Calculated properties

HfNi₄Cd (space group No. 216) / HSE06 / Poisson's ratio νH in the Hill approximation 0.318 / longitudinal wave velocity of the polycrystalline aggregate 4.990 km/s / isotropic aggregate VS 2.575 km/s / θD from the mean sound velocity 363.3 K
C₇H₆Cl₄N₂O₂ (space group No. 9), at a pressure of 8 GPa / r2SCAN+D3(BJ) (remark: doubtful) / me* 2.03 m₀
CuSiF₆ (space group No. 2) / SevenNet-l3i5 (machine-learned potential) / bulk modulus B 38 GPa
Y₃ScO₆ (space group No. 148), uniaxial strain ε = +4.5% along [0001] / PBEsol / calculated band gap Eg 4.3 eV
MgZrO₃ (space group No. 38) / SevenNet-l3i5 (machine-learned potential) / volume per atom 15 A^3/atom
Mo6MnFeAl4C4 (space group Cm), +2.4% uniaxial strain along [010] / r2SCAN / volume per atom 13 A^3/atom
Nb₃CrN₃ (space group No. 71) / r2SCAN+rVV10 / volume per atom 11 A^3/atom
C6H10BrNO2 (space group P-1) / rVV10 (remark: without LO-TO splitting) / highest optical phonon frequency at Γ 3224 cm⁻¹
Na₂O (space group No. 164) / r2SCAN+rVV10 (remark: doubtful: it includes the strain energy of another functional's geometry) / formation energy per atom -1.2 eV atom⁻¹; vs measured: Na2O (γ, Fm-3m): formation enthalpy -417.98 kJ/mol (298.15 K)
SrLaF5 (space group P4/mmm) / RPA@r2SCAN (remark: doubtful: it includes the strain energy of another functional's geometry) / formation energy per atom -4.2 eV atom⁻¹
Ag2HfCl6 (space group R-3) / r2SCAN+D3(BJ) / elastic constant C13 16.16 GPa / elastic constant C33 37.23 GPa / elastic constant C44 8.27 GPa / Poisson's ratio νH in the Hill approximation 0.354 / longitudinal wave velocity of the polycrystalline aggregate 2.711 km/s / isotropic aggregate VS 1.290 km/s
Mo2WIn3O12 (space group C2/m) / r2SCAN / formation energy per atom -2.0 eV atom⁻¹
InAl₅As₄Sb₂ (space group No. 156) / r2SCAN / lattice parameter along the a axis 4.159 Å / c lattice constant 20.69 Å / theoretical density 4.249 g/cm3 / mean distance to the closest neighbouring atom 2.531 Å
Li₂RaSiSe₄ (space group No. 121) / PBEsol / me* 0.40 m₀
Nb₈Ni₃Au (space group No. 12) / HSE06 / calculated band gap Eg 0.0 eV
Ne (space group No. 225) / HSE06+D3 (remark: doubtful: the pseudopotential, basis or grid may have caused an error) / volume per atom 18 A^3/atom
Ag₂AuCu₅ (space group No. 38) / PBEsol / formation energy per atom 0.0 eV atom⁻¹
BaGeBr₆ (space group No. 225) / MS2 (remark: doubtful) / hole effective mass (harmonic mean over directions) 2.260 m₀
BaPtCdGa2 (space group I-4m2), -1.5% uniaxial strain along [110] / r2SCAN-L / electronic DOS in a window of about ±0.2 eV centered on the Fermi energy 0.642 states/eV per atom
Ta3Ir2PdGaAlIn (space group Pm), -1.5% uniaxial strain along [001] / r2SCAN / largest In–ligand distance in the first coordination shell 3.019 Å / mean transverse normal strain 0.512 %
Ca2SeF2 (space group P-3m1) / PBEsol / calculated band gap Eg 2.7 eV
NiFe2Se4 (space group C2/m) / r2SCAN (remark: doubtful) / lattice parameter along the a axis 12.91 Å / lattice constant b 3.514 Å / c lattice constant 6.246 Å / theoretical density 6.492 g/cm3 / mean distance to the closest neighbouring atom 2.473 Å / β (conventional cell) 118.6 °; vs measured: b = 3.54 Å (X-ray diffraction, on the paper's own axes)
Ta₄W (space group No. 87) / WC / volume per atom 17 A^3/atom
Si₄CGe₃ (space group No. 156) / HSE06 / electronic DOS in a window of about ±0.2 eV centered on the Fermi energy 0.077 states/eV per atom